First-principles data

[r2SCAN] MgZnO2 (space group P3m1) (remark: doubtful: it includes the strain energy of another functional's geometry): energy of formation = -2.30 eV per atom
[rev-vdW-DF2] trigonal TiSnS2Se2 (space group P3m1, trigonal): density = 4.767 g/cm³, mean distance to the nearest neighbour = 2.567 Å, lattice constant a = 3.630 Å, lattice constant c = 23.73 Å, mean distance from the Ti site to its 6 nearest neighbours = 2.529 Å
[PBEsol] wurtzite-derived MgGeN2, ε_biax = +3% in the (001) plane, all other strains zero: mean distance to the nearest neighbour = 1.947 Å, shortest distance from N to its first shell of neighbours = 1.877 Å, longest distance from N to its first shell of neighbours = 2.172 Å
[PBE] wurtzite BP: energy of formation = -0.42 eV per atom [experimental value: BP (cubic, F-43m): formation enthalpy = -115.5 kJ/mol (298 K)]
[rigid-ion Morse (force field)] Zn2SnSiO6 (space group R3), +1.2% biaxial strain in the (0001) plane: volume = 10.3 Å³ per atom
[r2SCAN] B2 CoAl (space group Pm-3m), +0.5% biaxial strain in the (110) plane: density of states within about 0.2 eV of the Fermi level = 0.364 states/eV per atom, mean Fermi velocity = 3.216 10⁵ m/s, energy relative to the unstrained cell = 0.771 meV/atom, mean in-plane stress, positive in tension = 2.184 GPa
[PBE] RhPtCu6 (space group P-6m2): lattice constant a = 5.279 Å, lattice constant c = 4.273 Å, density = 10.94 g/cm³, mean distance to the nearest neighbour = 2.608 Å, shortest distance from Cu to its first shell of neighbours = 2.586 Å, longest distance from Cu to its first shell of neighbours = 2.693 Å
[r2SCAN] monoclinic Hf4CN3 (space group C2/m, monoclinic), C2/m ordering, 46% unlike pairs: calculated band gap = 0.00 eV
[PW91] Cu3Au-type MnPd3: volume = 15.1 Å³ per atom [experimental value: MnPd3 (I4/mmm): volume = 14.83 Å³/atom (diffraction)]
[PBEsol] Ca2AuGe (space group Amm2): density of states within about 0.2 eV of the Fermi level = 0.630 states/eV per atom, mean Fermi velocity = 3.709 10⁵ m/s
[PBE+U] CsGdW2O8 (space group C2/c): energy of formation = -2.65 eV per atom
[PET-OMAD-S (machine-learned potential)] orthorhombic Ge5Si7 (space group Pmm2, orthorhombic): shear modulus (Hill average) = 46.36 GPa, Young's modulus (Hill average) = 116.2 GPa
[PBE] trigonal PbAs2O6 (space group P-31m, trigonal), at 5 gigapascals: volume = 12.7 Å³ per atom
[LAK] Cs3BrI2 (space group P4/mmm), +0.5% biaxial strain in the (001) plane: mean electron mass = 0.50 electron masses
[RPBE] cubic perovskite KNiF3 (space group Pm-3m): volume = 14.1 Å³ per atom
[WC] cubic nickel iron nitride (NiFe3N) (space group Pm-3m, cubic): calculated band gap = 0.00 eV
[SevenNet-0 (machine-learned potential)] trigonal CSi3 (space group P3m1, trigonal), +1% biaxial strain parallel to (0001): energy relative to the unstrained cell = 1.001 meV/atom, mean in-plane stress, positive in tension = 1.153 GPa
[r2SCAN] monoclinic LaAsP2 (space group C2/m, monoclinic), -3% biaxial strain parallel to (010): volume = 20.9 Å³ per atom
[mBJ] rhombohedral Mg2TiSiO6 (space group R3, rhombohedral), +0.8% biaxial strain parallel to (10-10) (remark: doubtful): mean electron mass = 3.66 electron masses
[GFN1-xTB (tight binding)] wurtzite InAs, under uniaxial strain of -1% in the [1-100] direction: energy relative to the unstrained cell = 0.376 meV/atom, uniaxial stress, positive in tension = -0.432 GPa
[PBEsol] hexagonal scandium gallium aluminum oxide (Sc2GaAlO6) (space group P-6m2, hexagonal), -0.75% biaxial strain parallel to (10-10): lattice constant c = 11.53 Å, density = 4.432 g/cm³, mean distance to the nearest neighbour = 1.931 Å, shortest distance from Al to its first shell of neighbours = 1.845 Å, longest distance from Al to its first shell of neighbours = 1.885 Å, strain normal to the (10-10) plane = 0.715 %
[LDA] Be2YN2Cl (space group P-6m2), -0.8% biaxial strain in the (0001) plane: mean electron mass = 0.98 electron masses
[r²SCAN+rVV10] monoclinic VFeP2S6 (space group C2, monoclinic): hole mass (harmonic mean over directions) = 3.932 m_e, largest spin moment on one atom = 3.282 μB
[PBE+D3(BJ)] trigonal ordered Ga0.625Al0.375S (space group P3m1, trigonal): mean electron mass = 0.66 electron masses
[EAM (force field)] orthorhombic Fe-Co-Pt-Ni compound Fe3CoPt3Ni5 (space group Pmm2, orthorhombic): volume = 11.7 Å³ per atom
[optB88-vdW] TiPBr, two-dimensional crystal, +3% in-plane uniaxial strain perpendicular to the shortest lattice vector (remark: doubtful): density of states within about 0.2 eV of the Fermi level = 0.156 states/eV per atom
[PW91] orthorhombic Mo-Pd compound Mo2Pd3 (space group Cmcm, orthorhombic) (remark: doubtful: the average over energy may be far from the value at the Fermi level itself, and can even change the other way): density of states within about 0.4 eV of the Fermi level = 0.829 states/eV per atom
[r2SCAN] orthorhombic Nb-Ta-Ru-Co compound NbTaRuCo5 (space group Pmm2, orthorhombic), at 7.5 gigapascals: longest distance from Nb to its first shell of neighbours = 2.597 Å, change in volume = -2.623 %
[GFN1-xTB (tight binding)] orthorhombic cobalt nickel silicide (Co3NiSi8) (space group Cmmm, orthorhombic), under uniaxial strain of +1% in the [010] direction: energy relative to the unstrained cell = 0.254 meV/atom, uniaxial stress, positive in tension = 0.584 GPa
[vdW-DF-cx] CoAgGa (space group P3m1), spins alternating (0001) planes: density of states within about 0.4 eV of the Fermi level = 0.866 states/eV per atom, largest spin moment on one atom = 1.009 μB, energy relative to the ferromagnetic start = 5.79 meV per Co atom
[MACE-MPA-0 (machine-learned potential)] 2H-GaAs, +3% biaxial strain parallel to (0001): energy relative to the unstrained cell = 17.65 meV/atom, mean in-plane stress, positive in tension = 3.707 GPa
[PBEsol+SOC] tetragonal ordered Si0.5Ge0.5 (space group I-4m2, tetragonal): calculated band gap = 0.31 eV [experimental value: Si0.5Ge0.5 (alloy, amorphous): optical gap = 1.45 eV (film, hydrogenated a-Si,Ge:H, about 50 at.% Ge, glow discharge, Tauc plot)]